With r2SCAN+rVV10, we obtain for Sn₃HfS₈ [P2/m] a calculated band gap of 0.4 eV.
With PBE0@PBE, we obtain for SrSnSe2 [R-3m] a calculated band gap of 2.3 eV.
Calculations on ordered GaSe₀.₈₇₅S₀.₁₂₅ [P3m1] with HSE06@PBE yield a calculated band gap of 1.5 eV.
Calculations on BiCuBa [P6₃/mmc] (at a pressure of 1 GPa) with SCAN yield a calculated band gap of 0.0 eV.
With HSE, we obtain for TiCl2 [P-3m1] (at 1.5 GPa) a calculated band gap of 0.0 eV.
With r²SCAN, we obtain for PbAgAu₄La₂ [R3̄m] a calculated band gap of 0.0 eV.
With HSEsol, we obtain for GaYN₂ [P3m1] a calculated band gap of 2.0 eV.
With GGA-PBEsol, we obtain for SnSiGeAs₄ [P2] (-1.5% biaxial strain parallel to (001), zero out-of-plane strain) a calculated band gap of 0.0 eV.
Experimentally, BPS4 (alloy, Ibam) has a band gap of 3.3 eV (UV-vis-NIR spectroscopy). With rev-vdW-DF2, we obtain for BPS₄ [I222] a calculated band gap of 1.8 eV.
In experiments on Ru4LaP12 (Im-3), the band gap is 0 eV (a metal, no gap). Calculations on filled skutterudite Ru₄LaP₁₂ with optB88-vdW yield a calculated band gap of 0.0 eV.
With GGA-PBEsol, we obtain for an atomically thin sheet of Ti₂SnTeS₂Se₃ a calculated band gap of 0.0 eV.
In the lab, SiC (P63mc) shows a band gap of 3.3 eV (2H, 298 K, indirect, approximate). Calculations on 2H-SiC (starting prototype: wurtzite) with LAK yield a calculated band gap of 3.1 eV.
Calculations on MgCd3S4 [R3m] (+1.6% uniaxial strain along [0001]) with GGA-PBEsol yield a calculated band gap of 1.3 eV.
With LDA, we obtain for an atomically thin sheet of AuC₁₂ a calculated band gap of 0.0 eV.
Experiment gives ZrO2 (phase not stated) a band gap of 5.8 eV (gate oxide). Calculations on rutile-type ZrO₂ [P4₂/mnm] (-0.5% biaxial strain parallel to (001)) with HSE06@PBE yield a calculated band gap of 5.6 eV.
Calculations on NaBiZr2O6 [P4mm] with HSE06@PBE yield a calculated band gap of 4.4 eV.